DFT results

Compound & Symmetry & System & Functional & Remark & Calculated lowest direct band-gap energy E$_{dir}$ [eV] & measured \\
\hline
TeO3 & Pnma & (100) surface, 13.2 Å film & HSE06@PBE & - & 1.746 & - \\
Sb$_2$Se$_3$ & Pnma, No. 62 & 2D sheet, 1 ML & HSE06+D3(BJ) & - & 1.367 & bulk Sb2Se3 (orthorhombic, Pnma): smallest direct gap = 1.17 eV (298 K) \\
Sb$_2$SeTe$_2$ & R3m, No. 160 & 2D sheet, number of layers: 2 & PBE+D4 & - & 0.393 & bulk Sb2SeTe2 (R-3m): band gap = 0.34 eV (296 K, optical transmission) \\
AsBeLi & P4/nmm, No. 129 & (100) face, film 7.5 angstroms in thickness & HSE06@PBE & - & 2.172 & - \\
Ge3Si & P63mc & (10-10) surface, 13.7 Å film, hydrogen-capped & rev-vdW-DF2 & - & 0.616 & - \\
SnSi3 & R3m & (11-20) surface, 6.0 Å film, hydrogen-capped & HSE06@PBE & - & 2.077 & - \\
GeN$_2$OSi & P2$_1$, No. 4 & - & DFT (PBEsol) & - & 3.797 & - \\
4H-Ge & - & (10-10) face, H-terminated 10.4 Å slab & hybrid DFT (HSE06) & - & 1.428 & - \\
Ca$_2$HN & P-3m1, No. 164 & (11-20) face, film 10.4 angstroms in thickness & DFT (PBEsol) & - & 1.114 & - \\
SnGe4SeTe4 & R3m & - & DFT (PBEsol) & - & 0.413 & - \\
SSe$_3$W$_2$ & P2/m, No. 10 & 2D sheet, number of layers: 2 & revPBE & - & 1.503 & - \\
CaSSrTe & R3m, No. 160 & (11-20) face, film 4.4 angstroms in thickness & PW91 & - & 2.887 & - \\
CdNSbSi & P3m1, No. 156 & (11-20) face, film 7.8 angstroms in thickness & DFT (PBE) & - & 0.974 & - \\
Ge$_3$H & - & 2D sheet, H → Cl in the outermost H layer & DFT (PBEsol) & - & 0.279 & - \\
Sb2S3 & R-3m & sheet, 1 layer & HSE06@PBE & - & 1.397 & bulk Sb2S3 (Pnma): smallest direct gap = 1.72 eV (single crystal, optical absorption) \\
2H-S$_2$W & P6$_3$/mmc, No. 194 & - & HSE06@PBE & - & 2.270 & smallest direct gap = 1.97 eV (roughly, as the A exciton's energy, at an unstated temperature, by spectroscopic ellipsometry, on exfoliated multilayer flakes) \\
rock-salt LiBr & Fm-3m & - & DFT (PBEsol) & - & 4.986 & band gap = 7.9 eV \\
monoclinic ZrO2 & P21/c & (010) surface, 5.2 Å film & hybrid DFT (HSE06) & doubtful: the cell's symmetry or starting geometry may have kept it from a lower structure & 3.267 & bulk ZrO2 (monoclinic, P21/c): smallest direct gap = 5.3 eV (electron energy loss spectroscopy) \\
3R-InSe & - & - & HSE06@PBE & - & 0.867 & smallest direct gap = 1.35 eV (rhombohedral) \\
α-Ga$_2$O$_3$ & - & (0001) face, film 13.4 angstroms in thickness & HSE06@PBE & - & 4.565 & bulk Ga2O3 (α (corundum), R-3c): smallest direct gap = 5.3 eV \\
anatase HfO$_2$ & I4$_1$/amd, No. 141 & (100) face, film 8.0 angstroms in thickness & HSE06@PBE & - & 6.408 & bulk HfO2 (phase not stated): smallest direct gap = 5.9 eV \\
rhombohedral Bi & R-3m & (0001) surface, 3.9 Å film & DFT (PBE) & - & 0.420 & bulk Bi (R-3m): smallest direct gap = 0.01 eV (0 K, L-point gap of a semimetal, indirect band overlap) \\
Ge$_2$SeSnTe$_2$ & P3m1, No. 156 & - & HSE06@PBE & - & 0.804 & - \\
CsF$_2$N$_2$Re & C2/c, No. 15 & - & PBE0@PBE & - & 2.701 & - \\
O$_4$SiSn & Cmmm, No. 65 & (010) face, film 16.3 angstroms in thickness & HSE06@PBE & - & 3.158 & - \\
MgSe$_2$Zn & - & (11-20)-oriented film, approximately 8 Å thick, {110} in cubic notation, with tellurium replacing the outermost selenium & GLLB-SC & - & 3.861 & - \\
C40 Si$_2$W & - & - & hybrid DFT (HSE06) & - & 1.171 & - \\
zinc-blende InP & F-43m & (110) surface, 6.2 Å film & DFT (r2SCAN) & - & 1.325 & bulk InP (F-43m): band gap = 1.35 eV (300 K) \\
O$_6$SnSr$_2$Ti & I4/m, No. 87 & (100) face, film 8.4 angstroms in thickness & HSEsol & - & 3.929 & - \\
AlInN$_2$ & Pmn2$_1$, No. 31 & (100) face, film 8.2 angstroms in thickness & HSE06@PBE & - & 2.274 & Al0.5In0.5N (alloy, wurtzite, P63mc): optical gap = 2.56 eV (film, sputtered on sapphire, degenerate n-type 10^20-10^21 cm-3, Burstein-Moss shifted) \\
Al$_3$AsGa$_2$P$_4$ & Cm, No. 8 & (010) face, film 3.9 angstroms in thickness & HSE06@PBE & - & 2.933 & - \\
Ba$_2$Cl$_2$PRb & P-6m2, No. 187 & (11-20) face, film 4.5 angstroms in thickness & PBE0@PBE & - & 2.460 & - \\